Simulation summary

formula; space group; system; theory; remark; result; expt.
Ag₂GeS₃; Cmc2₁, no. 36; -; OFR2; -; "cell parameter a 11.680 Å; unit cell dimension b 6.980 Å; lattice parameter c 6.442 Å"; a = 11.788, b = 7.075, c = 6.343 Å (300 K, synchrotron powder XRD, on the paper's own axes)
La₄Ni₃O₁₀; Cmce, no. 64; -; revPBE+D3; in its own antiferromagnetic order; net magnetic moment μ 0.00 μ_B/atom; -
wurtzite BeO; -; r²SCAN-relaxed geometry; PBE0; -; calculated min. direct gap 10.33 eV; band gap = 10.6 eV (wurtzite)
Mn2ZnAs2; P-3m1; -; r²SCAN0; -; calculated VBM–CBM gap 2.02 eV; -
BaO₇P₂Zn; P1̄, no. 2; -; r²SCAN+rVV10; -; "cell parameter a 5.295 Å; unit cell dimension b 7.243 Å; lattice parameter c 7.554 Å; lattice angle α 102.44 °; lattice parameter β 92.19 °; unit cell angle ∠(a, b) 94.08 °"; -
tetragonal Na₃S₄Sb; -; -; LAK; -; "cell parameter a 7.131 Å; lattice parameter c 7.437 Å"; a = 7.167, c = 7.299 Å (298 K, powder XRD)
Os₂Si₃; Pbcn, no. 60; -; r²SCAN+rVV10; -; E_coh 6.77 eV/atom; -
geikielite (MgO₃Ti); -; -; rVV10; -; "modulus of elasticity in shear (isotropic) 85.5 GPa; Young's modulus (isotropic average) 219 GPa; isotropic Poisson ratio ν 0.278; elastic tensor component C11 315 GPa; elastic tensor component C12 132 GPa; elastic tensor component C13 85.4 GPa"; -
orthorhombic B₂Os; -; -; SCAN; -; K0 331 GPa; bulk modulus = 343 GPa (equation of state)
half-Heusler HfNiSn; F4̄3m, no. 216; -; r²SCAN+rVV10, corrected for spin-orbit coupling; -; ΔHf -0.70 eV/atom; -
monoclinic HfO₂; P2₁/c, no. 14; -; GGA-PBEsol; -; atomic volume 11.4 Å³/atom; volume = 11.53 Å³/atom (diffraction)
LiSn2As2; R-3m; -; SCAN; -; "cell parameter a 3.997 Å; lattice parameter c 25.628 Å"; -